{"compound": "rhombohedral magnesium thioaluminate", "space_group": "R-3m", "method": "HSE06+D3", "volume per atom [A^3/atom]": 20, "lab value": "MgAl2S4 (Pnma): volume = 19.10 Å³/atom (diffraction)"}
{"compound": "tetragonal CuGaSi2As4", "space_group": "I-42m", "method": "r²SCAN", "D_calc [g/cm3]": 4.82, "formation energy with respect to competing phases [meV atom⁻¹]": 30, "cohesion energy [eV atom⁻¹]": 3.61}
{"compound": "W2Tc5Ge2", "space_group": "I4/mmm", "method": "r2SCAN with the coupling to phonons", "γ (r2SCAN) [mJ/(mol K²)]": 21.10}
{"compound": "cubic indium gallium sulfide In2GaS4", "space_group": "Fd-3m", "method": "r²SCAN", "magnetic moment per atom [Bohr magnetons per atom]": 0.0}
{"compound": "orthorhombic CsPt9CuSiAs2", "space_group": "Amm2", "method": "r²SCAN", "G [GPa]": 49, "Young's modulus [GPa]": 125}
{"compound": "monoclinic Sr7LaPt2 intermetallic", "space_group": "C2/m", "method": "r²SCAN", "heat of formation [eV atom⁻¹]": -0.5}
{"compound": "BiMg2SbO6", "space_group": "R3", "method": "r²SCAN", "magnetic moment per atom [Bohr magnetons per atom]": 0.0}
{"compound": "trigonal strontium tantalum oxide Sr5Ta4O15", "space_group": "P-3m1", "method": "r2SCAN+rVV10", "heat of formation [eV atom⁻¹]": -3.4}
{"compound": "wurtzite aluminum arsenide", "space_group": "P63mc", "method": "r2SCAN+rVV10 with the gap of HSE06, with independent particles", "largest principal static electronic refractive index n(0)": 2.89, "Wemple–DiDomenico oscillator energy [eV]": 5.1}
{"compound": "monoclinic MnFe6Co2 intermetallic", "space_group": "C2/m", "system": "(311)-oriented surface", "method": "r²SCAN", "surface energy [J/m2]": 2.5}
{"compound": "trigonal TlSn2SbTe2", "space_group": "P-3m1", "method": "r²SCAN", "magnetic moment per atom [Bohr magnetons per atom]": 0.0}
{"compound": "Pd2Au2H", "space_group": "I4/mmm", "method": "r²SCAN", "D_calc [g/cm3]": 15.02, "cohesion energy [eV atom⁻¹]": 3.53, "N(EF) [per eV per atom]": 0.332}
{"compound": "monoclinic Sc2O2Te", "space_group": "C2/c", "method": "r²SCAN", "heat of formation [eV atom⁻¹]": -3.0}
{"compound": "orthorhombic lithium thallium lead oxide LiTlPbO4", "space_group": "Imma", "method": "r²SCAN", "magnetic moment per atom [Bohr magnetons per atom]": 0.0}
{"compound": "monoclinic copper palladium platinum oxide CuPdPt2O4", "space_group": "P2/m", "method": "r2SCAN+U", "heat of formation [eV atom⁻¹]": -0.7}
{"compound": "monoclinic CsLa2AgHgTe5", "space_group": "P21/c", "method": "HSE", "calculated band gap [eV]": 1.5}
{"compound": "cubic CaLu3Sc4Ir8 intermetallic", "space_group": "Pm-3m", "method": "r²SCAN", "D_calc [g/cm3]": 13.46, "formation energy with respect to competing phases [meV atom⁻¹]": 54, "cohesion energy [eV atom⁻¹]": 6.46, "N(EF) [per eV per atom]": 0.20}
{"compound": "tetragonal Cu7Be6 intermetallic", "space_group": "P4/m", "system": "(120)-oriented surface", "method": "r²SCAN", "surface energy [J/m2]": 2.1}
{"compound": "tetragonal copper cobalt gallium sulfide Cu14CoGa5S20", "space_group": "I-4", "method": "r²SCAN", "remark": "the magnetic order is undecided", "max. atomic moment [Bohr magnetons]": 2.20, "saturation magnetization [T]": 0.03, "magnitude of the spin polarisation P at the Fermi energy [%]": 12, "FM stabilisation energy against the most favourable competing order [meV per magnetic atom]": 3}
{"compound": "Y6Al2C", "space_group": "Fm-3m", "method": "r²SCAN", "magnetic moment per atom [Bohr magnetons per atom]": 0.0}
{"compound": "tetragonal mercury zinc gold telluride Hg2ZnAu2Te4", "space_group": "I-42m", "method": "r2SCAN+rVV10", "volume per atom [A^3/atom]": 32}
{"compound": "monoclinic strontium platinum arsenide SrPt2As2", "space_group": "P21/c", "method": "HSE", "calculated minimum vertical gap between the valence and conduction bands [eV]": 1.16, "formation energy with respect to competing phases [meV atom⁻¹]": 21}
{"compound": "monoclinic magnesium nickel oxide Mg16Ni21O40", "space_group": "C2/m", "method": "r2SCAN+U", "D_calc [g/cm3]": 5.18, "formation energy with respect to competing phases [meV atom⁻¹]": 19}
{"compound": "orthorhombic hafnium tin oxide HfSnO4", "space_group": "Cmmm", "system": "temperature: 300", "method": "HSE", "BTE-calculated κ_latt in the direction of easiest heat flow at 300 K (DFT-HSE06) [W/m·K]": 47.67, "mean phonon thermal conductivity κph at 300 K for isotopically pure material (Boltzmann transport, HSE06) [W/m·K]": 34.29, "relative weight of the four-phonon channel in the scattering of phonons that carry heat, from HSE06-based Boltzmann transport at 300 K [%]": 3.5, "thermal-conductivity-weighted median phonon mean free path at 300 K from HSE06 BTE calculations [nm]": 77.3, "κL along a at 300 K (HSE06, BTE) [W/m·K]": 25.35, "lattice thermal conductivity κb at 300 K from HSE06 BTE calculations [W/m·K]": 27.96}
{"compound": "orthorhombic lithium magnesium niobium oxide LiMgNbO4", "space_group": "Imma", "method": "r2SCANh", "calculated minimum vertical gap between the valence and conduction bands [eV]": 4.16, "calculated band gap in the presence of spin-orbit coupling [eV]": 4.13, "D_calc [g/cm3]": 3.98, "formation energy with respect to competing phases [meV atom⁻¹]": 76}
{"compound": "tetragonal thallium gallium aluminum arsenide TlGaAl2As4", "space_group": "P-421m", "method": "r2SCAN+rVV10", "D_calc [g/cm3]": 5.33, "formation energy with respect to competing phases [meV atom⁻¹]": 90, "cohesion energy [eV atom⁻¹]": 3.47}
{"compound": "AuHgCd", "space_group": "P3m1", "method": "r2SCAN+rVV10", "charge-current spin polarization Pj (majority spin positive) [%]": 0.00, "root-mean-square Fermi speed ⟨v_F²⟩^(1/2) [10⁵ m/s]": 12.33, "smallest principal value of the plasma frequency tensor [eV]": 7.56, "ρλ product [10⁻¹⁶ Ω m²]": 10.2, "ρλ along the best axis [10⁻¹⁶ Ω m²]": 9.2, "resistivity scaling figure of merit ρ0 × λ (worst axis) [10⁻¹⁶ Ω m²]": 10.8}
{"compound": "tetragonal mercury gallium tin phosphide HgGa2SnP4", "space_group": "I-42m", "system": "temperature: 300, grain: 50", "method": "Boltzmann equation in PET-MAD, on a structure that the potential relaxed and DFT didn't", "mean lattice thermal conductivity κL at 300 K (BTE, machine learning potential) [W/m·K]": 10.03, "maximum directional lattice thermal conductivity κ_lat at T = 300 K (BTE with MLIP force constants) [W/m·K]": 10.94, "MLIP-BTE phonon thermal conductivity at 300 K, minimised over all directions [W/m·K]": 8.21, "lattice thermal conductivity anisotropy ratio κ_max/κ_min at 300 K (BTE, machine-learned potential)": 1.33, "Tr(κL)/3 of the isotope-pure crystal at 300 K from the phonon Boltzmann equation with an ML interatomic potential [W/m·K]": 10.48, "MLIP-predicted mean relative line width of the phonon modes at 300 K from the Peierls-Boltzmann equation [%]": 0.61}
{"compound": "triclinic sodium gold gallium telluride NaAuGa2Te4", "space_group": "P1", "method": "r2SCAN+rVV10", "D_calc [g/cm3]": 5.87, "cohesion energy [eV atom⁻¹]": 3.06}
{"compound": "Cr9C7N2", "space_group": "Amm2", "method": "r²SCAN", "D_calc [g/cm3]": 6.61, "formation energy with respect to competing phases [meV atom⁻¹]": 101, "cohesion energy [eV atom⁻¹]": 5.33, "N(EF) [per eV per atom]": 0.26}
{"compound": "rhombohedral hafnium tantalum carbide HfTa4C3", "space_group": "R-3m", "method": "r²SCAN", "bulk elastic modulus [GPa]": 265}
{"compound": "orthorhombic silver tungstate", "space_group": "Pnnm", "method": "r2SCAN with independent particles and HSE06's gap, at 589 nm", "birefringence at 589 nm (if below the direct band gap)": 0.104, "refractive index n at 589 nm (below the direct band gap)": 2.26}